DFT results

Experimentally, La2Cu2In (P4/mbm) has a volume of 24.39 Å³/atom (diffraction). DFT-PBE gives the La-Cu-In compound La2Cu2In (space group P4/mbm) a cell volume per atom of 24.6 Å3/atom. DFT-r2SCAN predicts that FePd3C (iron palladium carbide) (space group R-3m) has a highest magnetic moment on any atom of 3.48 μB and an absolute value of the spin polarization at EF of 29 %. r2SCAN+U gives LaBi2NiReO9 (space group P21) a cell volume per atom of 13.7 Å3/atom. Experimentally, Mg(ClO4)2·4H2O (C2/m) has a volume of 10.97 Å³/atom (348 K, diffraction). r2SCAN+rVV10 predicts that Mg(ClO4)2·4H2O (space group C2/m) has a cell volume per atom of 9.7 Å3/atom. r2SCAN0 gives LiCaPO4 (space group P31c) a net magnetic moment μ of 0.00 μB/atom. Experimentally, Ag2Se (P212121) has a formation enthalpy of -9 kcal/mol (298 K). DFT-PBE predicts that Ag2Se (silver(I) selenide) (space group I4132) has a ΔEf of 0.12 eV per atom. r2SCAN+U predicts that Cs2KCo2O5 (cesium potassium cobalt oxide) (space group Cm) has a calculated Eg (direct) of 1.62 eV. DFT-r2SCAN gives FeNiB (iron nickel boride) (space group P4/mbm) a highest magnetic moment on any atom of 2.36 μB, a volume magnetization μ0M of 1.16 T, an absolute value of the spin polarization at EF of 66 % and a magnetic energy difference ΔE = E_other − EFM (lowest-energy other order) of 15 meV per magnetic atom. an optimally tuned hybrid with spin-orbit coupling gives AcCuCl4 (space group I41/a) a calculated Eg of 5.84 eV. r2SCAN+rVV10 gives irarsite (IrAsS) (space group P213) a net magnetic moment μ of 0.00 μB/atom. DFT-r2SCAN predicts that NaCa4Ge3 (sodium calcium germanide) (space group I4/mcm) has a density ρ of 3.07 g cm⁻³, an energy relative to competing phases of 43 meV/atom, an E_coh per atom of 3.24 eV per atom and a density of states at the Fermi level of 0.75 per eV per atom. DFT-r2SCAN gives CaAl3GeS5 (space group P-3m1) a ΔEf of -1.27 eV per atom.